Simulation summary

compound; symmetry; case; experiment; method; volume [Å³/atom]
RuRhCo2; P3m1; -1.5% biaxial strain in the (0001) plane; -; DFT (PBEsol); 11.9
Zn3As2S2Cl8; C2/m; -; -; DFT (PBEsol); 26.9
Sb2FeAlO6; C2/m; -; -; DFT (PBEsol); 11.0
KZrPBr2; P-6m2; -; -; PET-MAD-S 1.6 (machine-learned potential); 31.4
Mg3Zn5S7Se; P3m1; +1% biaxial strain in the (11-20) plane; -; DFT (PBEsol); 21.1
Hf3TiCN3; P4mm; -2% biaxial strain in the (110) plane; -; DFT (r2SCAN); 11.0
Sc2InAlO6; R3; at 6 GPa; -; DFT (PBEsol); 10.7
NiAg; R-3m; -; -; DFT (PBE); 14.3
Pb2GaNbO6; P4/mmm; +0.5% biaxial strain in the (100) plane; -; MACE-MPA-0 (machine-learned potential); 13.3
rock-salt AgBr; Fm-3m; -; volume = 24.04 Å³/atom (diffraction); DFT (PBEsol); 22.8
GeSi11; P3m1; -; -; GFN1-xTB (tight binding); 22.1
InAl2P3; Imm2; -; -; MACE-MPA-0 (machine-learned potential); 22.5
Zn2CdGa2GeO8; Cm; -0.5% uniaxial strain along [010]; -; PET-MAD-S 1.6 (machine-learned potential); 11.1
ZrTiO4; P-4m2; at 10 GPa; -; DFT (r2SCAN); 10.1
In4C2Ge; R3m; -; -; rev-vdW-DF2; 20.8
zinc-blende AlP; -; +1.2% uniaxial strain along [110]; -; DFT (LDA); 20.2
beta-HgS; F-43m; -; volume = 25.05 Å³/atom (diffraction); Stillinger-Weber (force field); 25.1
Ru2Co2NiSi10; Cm; +2% biaxial strain in the (001) plane; -; DFT (PBEsol); 13.6
PbHgTe2; P4/mmm; -; -; MACE-MPA-0 (machine-learned potential); 33.1
CdHg4S5; I-4m2; -; -; r2SCAN+rVV10; 25.7
In2SeS; Cm; -; -; PBEsol+D3(BJ); 26.5
CSi2; P3m1; -; -; PET-OMat-S (machine-learned potential); 12.7
Ta3WSe8; Cmmm; -; -; DFT (PBEsol); 22.2
K4CdAsP; R3m; -; -; DFT (PBEsol); 36.2
LiY3Pd2Ag2; R-3m; -; -; DFT (PBE); 23.4
La2O2Se; P-3m1; -; volume = 20.44 Å³/atom (diffraction); DFT (PBEsol); 20.1
Ta2MnFe; P4/mmm; -; -; DFT (PBEsol); 13.8
V4Co4SnSi3; P-43m; -; -; DFT (PBE); 14.0
Cs2RbSn3I9; P-3m1; -; -; DFT (PBE); 49.4
Sr2ZrTiO6; I4/m; -; -; rigid-ion Morse (force field); 13.1
W5Mo3; P2; -; -; PET-MAD-S 1.6 (machine-learned potential); 15.9
Hf3TiO8; P-43m; -; -; DFT (LDA); 10.3